First-principles data

Task: estimate the DFT-HSE06 result for La6CoSn2 (space group P-62m, no. 189).
Answer: volume 30.9 Å³/atom

Q: What does DFT-r2SCAN give for MgZn5SeTe5 (space group P3m1, no. 156)?
A: The mean electron effective mass is 0.13 m_e.

Task: estimate the DFT-PBEsol result for RuIr6Ag3 (space group P3m1, no. 156).
Answer: volume 14.7 Å³/atom

Task: estimate the r²SCAN+D3(BJ) result for C12H4N2Te2 (space group P-1, no. 2).
Answer: volume 13.9 Å³/atom

Q: What does rVV10 give for C5H6N2S5 (space group P-1, no. 2)?
A: The shear modulus (Hill average) is 6.21 GPa, the Young's modulus (Hill average) is 16.19 GPa and the Poisson's ratio (Hill average) is 0.304.

Q: What does v2-sregTM give for WCo5 (space group Cmmm) (+2.4% biaxial strain in the (001) plane)?
A: The density of states within about 0.2 eV of the Fermi level is 0.978 states/eV per atom, the spin polarisation near the Fermi level is -49.48 % and the largest spin moment on one atom is 1.460 μB.

Q: What does DFT-r2SCAN give for Zn6S5Te (space group C2, no. 5)?
A: The formation energy is -0.89 eV/atom.

Q: What does PET-OMat-S+D3(BJ) (machine-learned potential) give for BiInSe3 (space group R3m, no. 160)?
A: The volume is 26.6 Å³/atom.

Q: What does r²SCAN+rVV10 give for Sc2CoVO6 (space group R3)?
A: The largest spin moment on one atom is 2.534 μB.

Q: What does DFT-PBEsol give for CuBiO2 (space group P21/m, no. 11)?
A: The volume is 15.9 Å³/atom.

Task: estimate the DFT-HSE06 result for RaP2O6 (space group P-31m, no. 162).
Answer: density 5.873 g/cm³, mean distance to the nearest neighbour 1.817 Å, lattice constant a 4.561 Å, lattice constant c 6.027 Å and mean distance from the P site to its 6 nearest neighbours 1.704 Å

Q: What does EAM (force field) give for Fe4Co3Ni (space group I4/mmm, no. 139)?
A: The volume is 11.4 Å³/atom.

Q: What does DFT-r2SCAN give for Lu3Ru2Al (space group P4/mmm, no. 123) ((001)-plane biaxial strain: -1.2%)?
A: The lattice constant a is 3.342 Å, the lattice constant c is 10.38 Å, the density is 10.80 g/cm³, the mean distance to the nearest neighbour is 2.878 Å, the shortest distance from Ru to its first shell of neighbours is 2.824 Å and the longest distance from Ru to its first shell of neighbours is 2.909 Å.

Q: What does PBEsol+DMFT give for TiSi (space group Cmmm) (+0.5% uniaxial strain along [001])?
A: The largest lasting moment of a d shell in the paramagnet is 0.092 μB, the largest instantaneous moment of a d shell is 1.616 μB and the mass enhancement of the quasiparticles is 1.134.

Q: What does DFT-r2SCAN give for Zr4PtCu (space group I422) (-2% biaxial strain in the (100) plane)?
A: The density of states within about 0.2 eV of the Fermi level is 1.002 states/eV per atom, the energy relative to the unstrained cell is 7.206 meV/atom and the mean in-plane stress, positive in tension is -2.903 GPa.

Task: estimate the SevenNet-l3i5 (machine-learned potential) result for WPt4 (space group I4/m).
Answer: volume 15.5 Å³/atom

Task: estimate the PET-MAD-S 1.6 (machine-learned potential) result for Zn3Hg5Se4Te4 (space group P3m1, no. 156) (Cm site ordering, fraction of unlike pairs = 50%).
Answer: bulk modulus 46 GPa

Q: What does DFT-r2SCAN give for Li9Mg2GeO3 (space group P-3m1, no. 164)?
A: The volume is 13.8 Å³/atom.

Q: What does WC give for W2MnRu3 (space group P4/mmm, no. 123) (remark: not the ground state)?
A: The calculated band gap is 0.00 eV.

Q: What does DFT-HSE06 give for Mn4N (space group Pm-3m) (+1.6% uniaxial strain along [111], other dimensions held)?
A: The net magnetic moment is 3.07 μB/atom.
Experimentally, unstrained Mn4N (Pm-3m) has a saturation moment per atom of 0.234 μB (4.2 K, ferromagnetic component, neutron diffraction).

Task: estimate the AM05 result for Co2Pt2PdNi (space group P4mm, no. 99).
Answer: density of states within about 0.2 eV of the Fermi level 1.075 states/eV per atom, spin polarisation near the Fermi level -62.75 % and largest spin moment on one atom 1.996 μB

Q: What does DFT-HSE06 give for Mg2TaN3 (space group C2/c, no. 15) (under uniaxial strain of +1.5% in the [010] direction, other dimensions fixed)?
A: The calculated smallest direct gap is 3.466 eV, the hole mass (harmonic mean over directions) is 0.593 m_e, the energy relative to the unstrained cell is 1.656 meV/atom and the uniaxial stress, positive in tension is 3.080 GPa.

Task: estimate the PBEsol+SOC result for LiNiI4 (space group P2/m, no. 10).
Answer: net magnetic moment 0.18 μB/atom

Q: What does rev-vdW-DF2 give for ZrSeTe (space group C2/m, no. 12) (under uniaxial strain of +0.8% in the [010] direction)?
A: The volume is 27.9 Å³/atom.

Q: What does DFT (LDA) give for Sr2Sc2O5 (space group P4/mmm) (-2% uniaxial strain along [100])?
A: The mean electron effective mass is 0.75 m_e.

Q: What does mBEEF give for Mg6ZnAl (space group P4/mmm, no. 123) (remark: doubtful: it includes the strain energy of another functional's geometry)?
A: The formation energy is 0.00 eV/atom.

Q: What does DFT-HSE06 give for Sc6AlSn (space group P4/mmm, no. 123)?
A: The density of states within about 0.2 eV of the Fermi level is 1.333 states/eV per atom.

Q: What does DFT-r2SCAN give for ZrTa2Fe3 (space group P4/mmm, no. 123) (ISPIN = 1)?
A: The lattice constant a is 3.002 Å, the lattice constant c is 9.767 Å, the density is 11.71 g/cm³ and the mean distance to the nearest neighbour is 2.599 Å.

Q: What does DFT (LDA) give for SrMg2Pt (space group Cmcm, no. 63)?
A: The density of states within about 0.2 eV of the Fermi level is 0.536 states/eV per atom.

Task: estimate the DFT-r2SCAN result for BaIrRhO6 (space group P-31m).
Answer: density of states within about 0.4 eV of the Fermi level 0.567 states/eV per atom, spin polarisation near the Fermi level -2.71 % and largest spin moment on one atom 0.091 μB

Task: estimate the B1WC result for Cd2HgZnSeTe3 (space group Pmm2, no. 25).
Answer: calculated smallest direct gap 1.108 eV

Task: estimate the DFT-r2SCAN result for L10 FePt (space group P4/mmm) (at 4 GPa).
Answer: density of states within about 0.2 eV of the Fermi level 0.556 states/eV per atom, mean Fermi velocity 5.850 10⁵ m/s, spin polarisation near the Fermi level -54.03 % and largest spin moment on one atom 3.324 μB
As measured, FePt (P4/mmm) has an ordered moment of 2.8 μB (for Fe, by neutron diffraction, on a bulk sample).